Computed values

With WC, we obtain for ScFeGe (I4/mmm) (spins ferromagnetic) a density of states within about 0.4 eV of the Fermi energy of 0.603 states/eV per atom, a spin polarisation of the electronic states near the Fermi level of -15.64 % and a maximum local spin moment of 0.341 Bohr magnetons. In experiments on ScFeGe (hexagonal Fe2P-type, P-62m), the ordered moment is 0.53 μB (single crystal, for Fe, 4 K, single-crystal neutron diffraction).
With hybrid DFT (HSE06), we obtain for tantalum dioxide (Fm-3m, cubic) a calculated bandgap of 0.0 eV. When TaO2 (P42/mnm) is measured, the band gap is 0.3 eV (film, spectroscopic ellipsometry).
Calculations on NbHf4C4 (I4/m, tetragonal) with DFT-PBEsol yield a mean atomic volume of 13 Å³ per atom.
Calculations on Ni8PtPdCo2 (C2/m, monoclinic) with DFT (r2SCAN) yield a total magnetic moment per atom of 0.9 μB/atom.
Calculations on Bi3Sr4Li4Sb (I4mm, tetragonal) with DD-r2SCANH yield a calculated smallest valence-to-conduction band gap at the same k-point of 1.461 eV.
With PET-OMat-S (machine-learned potential), we obtain for Ru4YSi6 (I-42m, tetragonal) a formation energy from the elements of -0.5 eV atom⁻¹.
With PBEsol+U, we obtain for SnGe3SSe3 (Cm) a mean atomic volume of 22 Å³ per atom.
With PET-OMAD-S (machine-learned potential), we obtain for Al2InN2As (P3m1, trigonal) a bulk modulus of 111 GPa.
Calculations on CsCaSbCl6 (P312) (+0.5% biaxial strain in the (0001) plane) with DFT-PBEsol yield a median ħω of optical transitions of 7.121 eV, a strain energy per atom of 0.076 meV/atom and an average in-plane stress (tensile positive) of 0.126 GPa.
With PET-OMat-S (machine-learned potential), we obtain for Np3Tl (Pm-3m) a formation energy from the elements of 0.5 eV atom⁻¹.
Calculations on Ni3Ru3GeSi5 (P4mm, tetragonal) with r2SCAN-L yield a formation energy from the elements of -0.3 eV atom⁻¹.
Calculations on CaSr2NSb (Imma, orthorhombic) with hybrid DFT (HSE06) yield a me* of 0.17 m_0.
Calculations on CsCl-type strontium sulphide (at 4.5 GPa) with v2-sregTM yield a me* of 0.34 m_0.
With r2SCAN+D3(BJ), we obtain for perfluoronaphthalene (C10F8) (at 0.5 GPa) a mean atomic volume of 12 Å³ per atom. In experiments on C10F8 (P21/c) at ambient pressure, the volume is 11.76 Å³/atom (100 K, diffraction).
With DFT-PBEsol, we obtain for Ir4CuAl3 (Pmmm) a lowest ω_opt(Γ) (< 0 if imaginary) of 61.35 cm^-1.
Calculations on Cu3W (Fm-3m, cubic) (-1.2% (001) biaxial strain) with DFT-PBEsol yield a ⟨vF⟩ of 3.425 10⁵ m/s, a strain energy per atom of 0.378 meV/atom and an average in-plane stress (tensile positive) of -0.263 GPa.
With DFT (r2SCAN), we obtain for Ru2Nb3TaSi4 (Cm, monoclinic) a density of states within about 0.2 eV of the Fermi energy of 0.579 states/eV per atom.
Calculations on C14H10 (P21) with HSE06+D3(BJ) yield a calculated smallest valence-to-conduction band gap at the same k-point of 3.645 eV.
With DFT (LDA), we obtain for CaMg2P2 (I4/mmm) a calculated bandgap of 0.4 eV.
With DFT (r2SCAN), we obtain for KRbCl2F12 (R-3, rhombohedral) (-1% (11-20) biaxial strain) (remark: doubtful) a me* of 3.19 m_0.
Calculations on Pt2NbSe6 (C2/m, monoclinic) with r2SCAN+D3(BJ) yield a formation energy from the elements of -0.5 eV atom⁻¹.
Calculations on SrN6 (P21/m, monoclinic) (uniaxial [100] strain of +1.5%) with PET-OMAD-S (machine-learned potential) yield a strain energy per atom of 0.651 meV/atom and a uniaxial stress (tension positive) of 0.965 GPa.
With hybrid DFT (HSE06), we obtain for GaRbP (C2/m, monoclinic) a calculated bandgap of 1.0 eV.
With DFT-PBEsol, we obtain for tialite (aluminium titanate) an orientationally averaged effective hole mass (harmonic average) of 1.028 m_0, a Hill-averaged shear modulus GH of 99.19 GPa, an isotropic Young's modulus in the Voigt–Reuss–Hill (VRH) scheme of 254.2 GPa, a ν_VRH of 0.282 and an isotropic aggregate VP of 9.373 km s⁻¹. Experimentally, Al2TiO5 (Cmcm) has a Young's modulus of 17 GPa (ceramic) and a Poisson's ratio of 0.2.
With DFT (r2SCAN), we obtain for niobium gallium carbide (R-3m, rhombohedral) a formation energy from the elements of -0.5 eV atom⁻¹.
Calculations on Ag2PbGeO4 (I222, orthorhombic) (at 12 GPa) with hybrid DFT (HSE06) yield a calculated bandgap of 2.0 eV.
With bond-order (force field), we obtain for ordered Cd0.6Zn0.4Te (Cm, monoclinic) a lowest ω_opt(Γ) (< 0 if imaginary) of 54.21 cm^-1.
With DFT (LDA), we obtain for B2 barium selenide a calculated smallest valence-to-conduction band gap at the same k-point of 1.242 eV. Experiment gives BaSe (phase not stated) a smallest direct gap of 3.66 eV (2 K, at X).
With MS-B86bl, we obtain for AuAg3Ti3 (Cmmm, orthorhombic) a total magnetic moment per atom of 0.1 μB/atom.
Calculations on MnCrO3 (Pna21, orthorhombic) with PBE+U yield a total magnetic moment per atom of 1.4 μB/atom.
Calculations on Al2Fe3Si (P-3m1, trigonal) (-1% (0001) biaxial strain) with DFT (r2SCAN) yield a density of states within about 0.2 eV of the Fermi energy of 0.742 states/eV per atom, a spin polarisation of the electronic states near the Fermi level of -64.30 %, a maximum local spin moment of 0.576 Bohr magnetons, a strain energy per atom of 3.201 meV/atom and an average in-plane stress (tensile positive) of -4.755 GPa.
With HSE06+D3, we obtain for Bi3ScSb2Se9 (P3m1, trigonal) a calculated bandgap of 0.7 eV.